Simulation summary

| Formula | Symmetry | Case | Functional | Remark | Result | expt. |
|---|---|---|---|---|---|---|
| delafossite CoO2Pd | - | - | DFT-PBEsol | doubtful | density of states within about 0.2 eV of the Fermi energy 0.188 states/eV per atom; average electron speed at the Fermi level 4.511 10⁵ m/s | - |
| B4Rh5 | P63/mmc, #194 | at p = 4 GPa | DFT-PBEsol | - | ΔV/V0 -1.399 % | - |
| β-N4Si3 | - | P63 starting geometry | PET-OMat-S+D3(BJ) (machine-learned potential) | - | average volume per atom 10 Å³/atom | volume 10.39 Å³/atom (200 K, diffraction) |
| CoGeIrSi | P21, #4 | -2% uniaxial deformation along [001] | DFT (LDA) | doubtful: the average over energy may be far from the value at the Fermi level itself, and can even change the other way | density of states within about 0.2 eV of the Fermi energy 0.348 states/eV per atom | - |
| BiFe2LaO6 | R32, #155 | spin-unpolarized | DFT-PBE | doubtful: it includes the strain energy of another functional's geometry | energy relative to the ferromagnetically initialized state 631.6 meV per Fe atom | - |
| NbTe2 | P63/mmc, #194 | - | DFT (LDA) | - | calculated bandgap 0.0 eV | NbTe2 (C2/m): band gap 0 eV (a metal, no gap) |
| RuCuAl4 | I422 | -0.5% uniaxial strain along [110] | PW91 | - | density of states within about 0.2 eV of the Fermi energy 0.513 states/eV per atom | - |
| rhombohedral Bi2Se3 | R-3m | - | PBEsol+D3(BJ) | doubtful: the gap is so narrow that the bands may be crossed or inverted | calculated bandgap 0.1 eV | band gap 0.22 eV (rhombohedral tetradymite, 10 K, luminescence) |
| AlB3Mn2V2 | P63/mmc, #194 | - | DFT-PBE | - | formation energy per atom -0.3 eV/atom | - |
| S2SeTeZn4 | Cm, #8 | - | MS2 | - | hole eff. mass (directional harmonic avg.) 0.344 m₀ | - |
| Al3GaIn2N6 | Cm, #8 | - | DFT-PBEsol | - | electron band mass 0.19 m₀ | - |
| ordered Al0.75Ga0.25Te | I422, #97 | at p = 1.5 GPa | DFT-PBEsol | - | unit cell dimension a 7.846 Å; lattice parameter c 6.526 Å; theoretical density 5.465 g cm⁻³; mean nearest-neighbour distance 2.792 Å; minimum distance from Al to its nearest neighbors 2.635 Å; longest Al–X distance (X = first-shell neighbor) 3.294 Å | - |